With DFT-PBEsol, we obtain for tetragonal In2Zr3Sr3C2 (space group P-4m2, tetragonal) an E_f of -0.07 eV per atom. Calculations on orthorhombic CoW5 (space group Cmmm, orthorhombic) (P = 5 GPa) with DFT (LDA) yield a N(E) within ~0.2 eV of E_F of 0.967 states/eV per atom, a spin polarization near the Fermi level of -17.13 % and a maximum atom-resolved spin moment of 0.972 Bohr magnetons. Calculations on LaPbAlNbO6 (space group F-43m) (+2% biaxial strain in the (111) plane) with vdW-DF-cx yield a N(E) within ~0.2 eV of E_F of 0.483 states/eV per atom. Calculations on trigonal PdNa2C2 (space group P-3m1, trigonal) ((0001)-plane biaxial strain: +1%) with DFT-PBEsol yield a strain energy per atom of 0.643 meV per atom and an average in-plane stress (tensile positive) of 0.633 GPa. Calculations on ScAlGa6O12 (space group P1) (+1.5% biaxial strain in the (001) plane) with DFT-PBEsol yield a calculated band-gap energy of 2.26 eV. With MACE-MPA-0 (machine-learned potential), we obtain for orthorhombic Nb2TaN3 (space group Amm2, orthorhombic) ([100] axis strained uniaxially by +1%) a volume of 10.9 Å³ per atom. Calculations on a sheet of WSeTe with PET-OMat-S (machine-learned potential) yield an E_f of -0.32 eV per atom. Calculations on orthorhombic ordered SnS0.5Se0.5 (space group Amm2, orthorhombic) ((001)-plane biaxial strain: -3%) with DFT (LDA) yield a volume of 22.6 Å³ per atom. With PET-OMAD-S (machine-learned potential), we obtain for trigonal AlGa5N5P (space group P3m1, trigonal) a volume of 12.4 Å³ per atom. Calculations on pyrite-type osmium diselenide ((001)-plane biaxial strain: -1.2%) with MACE-MPA-0 (machine-learned potential) yield a strain energy per atom of 7.206 meV per atom and an average in-plane stress (tensile positive) of -5.502 GPa. Calculations on monoclinic AlAuCl4 (space group C2/m, monoclinic) with GW (G₀W₀@PBE) yield a calculated band-gap energy of 3.22 eV. Calculations on orthorhombic CdPbSSe (space group Pmm2, orthorhombic) with DFT-r2SCAN yield a mass density of 5.567 g/cc, a mean NN distance of 2.670 Å, a lattice parameter along the a axis of 4.343 Å, a length of lattice vector b of 4.559 Å, a unit cell dimension c of 6.487 Å and a ⟨d⟩ from the Cd site to its 4 NNs of 2.629 Å. With DFT-PBEsol, we obtain for trigonal VTiHfN3 (space group P-3m1, trigonal) a volume of 9.7 Å³ per atom. When unstrained FeCoMnNi (fcc, Fm-3m) is measured, the saturation moment per atom is 0.19 μB (as-cast, not at 0 K). Calculations on FeCoMnNi (space group Pmmm) (+1% uniaxial strain along [100]) with DFT-PBEsol yield a magnetic moment per atom of 1.05 μ_B/atom. With PW91, we obtain for hexagonal HfKPBr2 (space group P-6m2, hexagonal) a volume of 31.4 Å³ per atom. Measurements on Se (P3121) find a volume of 26.10 Å³/atom (diffraction). With DFT (LDA), we obtain for trigonal elemental selenium (Se) (space group P3121, trigonal) a volume of 22.9 Å³ per atom.